Computed values

compound  space group  case  measured  functional  remark  result
tetragonal MgAg6Al intermetallic  P4/mmm, No. 123  -  -  hybrid DFT (HSE06)  -  theoretical band gap E_g 0.0 eV
monoclinic C26H10F4S4  P21/c, No. 14  P = 0.5 GPa  -  PET-MAD-S 1.6+D3(BJ) (machine-learned potential)  without LO-TO splitting  highest-frequency Γ mode without LO–TO splitting 3220 cm-1
Ba2CdB2O6  R-3m  -  -  r2SCAN+rVV10  doubtful: it includes the strain energy of another functional's geometry  formation energy -2.8 eV per atom
hexagonal boron phosphide  P63/mmc, No. 194  -0.75% (0001) biaxial strain  unstrained BP (F-43m): band gap = 2.0 eV (300 K)  B1WC  -  theoretical band gap E_g 1.3 eV
orthorhombic sodium titanium oxide NaTi2O4  Imm2, No. 44  -  -  AM05  -  DOS near E_F (about ±0.2 eV) 0.178 states/eV per atom
TlGaF6  R-3  -  -  DFT (r2SCAN)  doubtful: two programs disagree under PBEsol  average nearest-neighbor distance 1.933 Å
monoclinic ordered Mg0.5Zn0.5O  C2/m, No. 12  -3% (001) biaxial strain  -  DFT (r2SCAN)  -  cell volume per atom 9 Å³ per atom
orthorhombic Ti3MoZn2 intermetallic  Cmmm, No. 65  -  -  SevenNet-l3i5 (machine-learned potential)  -  formation energy -0.2 eV per atom